PBEsol predicts that PtTiGeSi (P4mm) has a C13 of 127.8 GPa, a C33 of 295.5 GPa, a C44 of 79.57 GPa and a Poisson's ratio (Hill) of 0.360. PBEsol predicts that Fe₂MnPdPt₂ (P4mm) (keeping the MnFe₂PdNi₂ lattice) has a C13 of 280.9 GPa, a C33 of 508.6 GPa, a C44 of 204.8 GPa, a maximum local spin moment of 2.680 μ_B, a Poisson's ratio (Hill) of 0.299 and a longitudinal sound speed in the polycrystalline material of 5.997 km s⁻¹. PBEsol gives LaRbS₂ (R3̄m) a C13 of 24.09 GPa, a C33 of 61.07 GPa, a C44 of 21.94 GPa, a Poisson's ratio (Hill) of 0.261, a longitudinal sound speed in the polycrystalline material of 4.207 km s⁻¹ and a transverse wave speed cT in a polycrystalline solid of 2.392 km s⁻¹. PBEsol predicts that BaCu₂Ir (R3̄m) has a C13 of 20.79 GPa, a C33 of 115.7 GPa, a C44 of 9.13 GPa and a Poisson's ratio (Hill) of 0.348. r²SCAN gives BaClSe₂Y (P4/mmm) a C13 of 14.92 GPa, a C33 of 117.6 GPa, a C44 of 14.17 GPa, a Poisson's ratio (Hill) of 0.281, a longitudinal sound speed in the polycrystalline material of 4.318 km s⁻¹ and a transverse wave speed cT in a polycrystalline solid of 2.383 km s⁻¹. r²SCAN gives CoGaU (P6̄2m) (remark: doubtful) a C13 of 100.6 GPa, a C33 of 212.5 GPa, a C44 of 74.83 GPa, a maximum local spin moment of 1.827 μ_B, a Poisson's ratio (Hill) of 0.313 and a longitudinal sound speed in the polycrystalline material of 3.972 km s⁻¹. HSE06 predicts that vanadium disilicide (I4/mmm) has a C13 of 96.67 GPa, a C33 of 450.5 GPa, a C44 of 221.9 GPa and a Poisson's ratio (Hill) of 0.207. Experimentally, VSi2 (P6222) has a Poisson's ratio of 0.158 (single crystal, Hill average of measured single-crystal elastic constants). PBEsol predicts that ScZrP2 (R-3m) has a C13 of 90.26 GPa, a C33 of 189.7 GPa, a C44 of 103.9 GPa, a Poisson's ratio (Hill) of 0.247, a longitudinal sound speed in the polycrystalline material of 7.016 km s⁻¹ and a transverse wave speed cT in a polycrystalline solid of 4.068 km s⁻¹.